Task: estimate the r²SCAN result for Zr3W2 [I4/mmm, No. 139] (+1.6% uniaxial strain along [001]).
Answer: density of states within about 0.2 eV of the Fermi level 1.392 states/eV per atom, energy relative to the unstrained cell 1.036 meV/atom and uniaxial stress, positive in tension 1.262 GPa

Task: estimate the PBEsol result for NiAg5In4 [C2/m, No. 12] (+2.4% biaxial strain in the (001) plane, other dimensions held) (remark: doubtful).
Answer: energy relative to the unstrained cell 11.45 meV/atom

Task: estimate the r2SCAN+D4 result for C6H8As2O4S [P21/m, No. 11].
Answer: hole mass (harmonic mean over directions) 0.693 m_e

Q: What does PBEsol give for MgZn4Se5 [I4/mmm, No. 139]?
A: The density of states within about 0.2 eV of the Fermi level is 0.259 states/eV per atom.

Experiment gives Hf (P63/mmc) a volume of 22.35 Å³/atom (diffraction).
Q: What does PBEsol give for Hf [Fm-3m]?
A: The volume is 21.5 Å³ per atom.

Q: What does HSEsol give for Ca2CoCuO4 [Immm, No. 71] (Immm order with 100% unlike pairs)?
A: The theoretical band gap is 0.00 eV.

Task: estimate the PBEsol result for magnesium orthotitanate (Mg2TiO4) [Imma, No. 74].
Answer: theoretical smallest direct gap 3.439 eV

Task: estimate the PET-MAD-S 1.6 (machine-learned potential) result for ZnTi2O4 [Fd-3m, No. 227] (+2% biaxial strain in the (111) plane).
Answer: energy relative to the unstrained cell 5.931 meV/atom and mean in-plane stress, positive in tension 4.600 GPa

Task: estimate the SevenNet-l3i5 (machine-learned potential) result for CaBi2SnO6 [R3, No. 146].
Answer: bulk modulus 79 GPa

Q: What does HSE06 give for BaFePtP2 [F222, No. 22] (-3% uniaxial strain along [110]) (remark: doubtful: it relaxed to a cell whose proportions differ from the given one's by over 8%)?
A: The theoretical band gap is 0.00 eV.

Q: What does MACE-MPA-0 (machine-learned potential) give for strontium hafnium selenide (SrHfSe3) [Cmcm, No. 63]?
A: The volume is 27.2 Å³ per atom.

Q: What does r²SCAN give for CsCl-type cobalt monosilicide [Pm-3m, No. 221] (-1.6% uniaxial strain along [001])?
A: The mean Fermi velocity is 2.483 10⁵ m/s, the spin polarisation near the Fermi level is -66.50 %, the largest spin moment on one atom is 0.928 μB and the uniaxial stress, positive in tension is -3.993 GPa.

Measurements on Br (Cmce) find a volume of 32.57 Å³/atom (123 K, diffraction).
Q: What does PET-MAD-S 1.6+D3(BJ) (machine-learned potential) give for Br [Cmce]?
A: The volume is 31.3 Å³ per atom.

Task: estimate the revTPSS result for Li3La3Pd2PtSi3 [Imm2, No. 44] (remark: doubtful: it includes the strain energy of another functional's geometry).
Answer: formation energy -0.60 eV per atom

Task: estimate the N12 result for Fe4CoNi2 [Fmm2, No. 42].
Answer: density of states within about 0.2 eV of the Fermi level 0.979 states/eV per atom, spin polarisation near the Fermi level -32.56 % and largest spin moment on one atom 2.520 μB

Task: estimate the GW (G0W0 from PBE) result for AlBN2 [P3m1, No. 156] (+1.5% biaxial strain in the (0001) plane).
Answer: theoretical smallest direct gap 6.409 eV

Task: estimate the PBEsol result for Nb4RuAlC2 [P-6m2, No. 187].
Answer: formation energy -0.50 eV per atom

Q: What does r²SCAN give for ScHfAu4Si2 [Amm2, No. 38] (-0.8% biaxial strain in the (001) plane)?
A: The longest distance from Si to its first shell of neighbours is 2.979 Å and the strain normal to the (001) plane is 0.778 %.

Q: What does r²SCAN give for hafnium monoxide (HfO) [P-62m, No. 189]?
A: The density is 12.98 g/cm³, the mean distance to the nearest neighbour is 2.161 Å, the lattice constant a is 5.209 Å, the lattice constant c is 3.176 Å and the mean distance from the Hf site to its first shell of neighbours is 2.216 Å.

Q: What does LDA give for Au2Al2SeTe3 [C2, No. 5]?
A: The volume is 27.8 Å³ per atom.

Q: What does SCAN give for PbSi8C [R3m, No. 160]?
A: The theoretical band gap is 0.00 eV.

Q: What does sX-LDA give for BaCu2TiS4 [I222, No. 23] (at 1.5 GPa)?
A: The theoretical band gap is 1.73 eV.

Task: estimate the r2SCAN+D3(BJ) result for VPtS2Se2 [Pm, No. 6] (remark: doubtful: it includes the strain energy of another functional's geometry).
Answer: formation energy -0.66 eV per atom

Task: estimate the PBEsol result for Sc4AsSe4 [C2/m, No. 12] (on the lattice of Sc4AsTe4).
Answer: bulk modulus 29 GPa

Task: estimate the rVV10 result for NiMnO2F2 [Cmmm, No. 65] (remark: not the ground state).
Answer: longitudinal speed of sound in a polycrystal 6.461 km/s, transverse speed of sound in a polycrystal 3.098 km/s and elastic Debye temperature 469.8 K

Q: What does r²SCAN give for FeGaO4 [I41md, No. 109] (+0.8% biaxial strain in the (001) plane) (remark: doubtful: the gap is so narrow that the bands may be crossed or inverted)?
A: The theoretical smallest direct gap is 0.374 eV.

In the lab, unstrained C6F4I2 (P21/c) shows a volume of 17.39 Å³/atom (180 K, diffraction).
Q: What does rVV10 give for C6F4I2 [P21/c] (+1% biaxial strain in the (001) plane)?
A: The volume is 17.2 Å³ per atom.

Q: What does HSE06 give for Na2ZnSnSSe3 [Cm, No. 8] (remark: doubtful)?
A: The hole mass (harmonic mean over directions) is 0.865 m_e.

In experiments on Cs2O (hexagonal, R-3m), the density is 4.65 g/cm³ (298 K).
Q: What does PBEsol give for Cs2O [R-3m]?
A: The density is 4.602 g/cm³, the mean distance to the nearest neighbour is 2.811 Å, the lattice constant a is 4.108 Å, the lattice constant c is 41.74 Å and the mean distance from the Cs site to its 3 nearest neighbours is 2.811 Å.

Task: estimate the PBEsol result for CoAgAl2 [Fm-3m, No. 225] (at 7.5 GPa).
Answer: density of states within about 0.2 eV of the Fermi level 0.539 states/eV per atom and mean Fermi velocity 5.503 10⁵ m/s

Task: estimate the r2SCAN+rVV10 result for cobalt(III) bromide (CoBr3) [C2/m, No. 12].
Answer: mean distance from the Br site to its 2 nearest neighbours 2.391 Å

Task: estimate the PBEsol result for RhPt5Al4 [P4/mmm, No. 123].
Answer: shear modulus (Hill average) 57.77 GPa, Young's modulus (Hill average) 159.2 GPa, elastic constant C11 267.9 GPa, elastic constant C12 178.2 GPa, elastic constant C13 202.1 GPa and elastic constant C33 262.6 GPa